AM05 run on AlNi in R-3m, no. 166, initial symmetry C2/m finished: C13 = 90.69 GPa, C33 = 364.1 GPa, C44 = 72.81 GPa, ΔE relative to the CuPt-type structure = 1.10 meV/atom, Poisson's ratio (Hill) = 0.307, polycrystalline P-wave velocity = 6.591 km s⁻¹ [measured: AlNi (Pm-3m): Poisson's ratio = 0.307]
PW91 run on AuGaO2 in P63/mmc, no. 194, at the lattice parameters of AgGaO2 finished: computed E_g = 0.00 eV
DFT (PBEsol) run on anti-Ruddlesden-Popper Ca4OSb2 in I4/mmm, no. 139, at the lattice parameters of Ca4Bi2O finished: lowest optical phonon frequency at Γ (imaginary shown as negative) = 17.71 cm^-1
PET-OMat-S (machine-learned potential) run on FeCo2Mn in C2/m finished: bulk modulus K = 151 GPa
MS2 run on LiNiAl2 in Fm-3m finished: density of electronic states g(E) within roughly 0.2 eV on either side of the Fermi level = 0.246 states/eV per atom, average electron speed at the Fermi level = 9.405 10⁵ m/s
DFT-LDA run on HgS3Zn2 in P3m1, no. 156 finished: harmonic mean of the directional hole effective masses = 0.296 m_0
DFT-LDA run on CNTiW in Pmm2, no. 25 finished: density of electronic states g(E) within roughly 0.2 eV on either side of the Fermi level = 0.651 states/eV per atom, average electron speed at the Fermi level = 2.498 10⁵ m/s
r2SCAN+D3(BJ)-ATM+SOC run on pyrite-type IrO2, +2% equibiaxial strain in (111), other strain components zero finished: computed E_g = 0.00 eV [measured: unstrained IrO2 (rutile, P42/mnm): band gap = 0 eV (metallic, no gap)]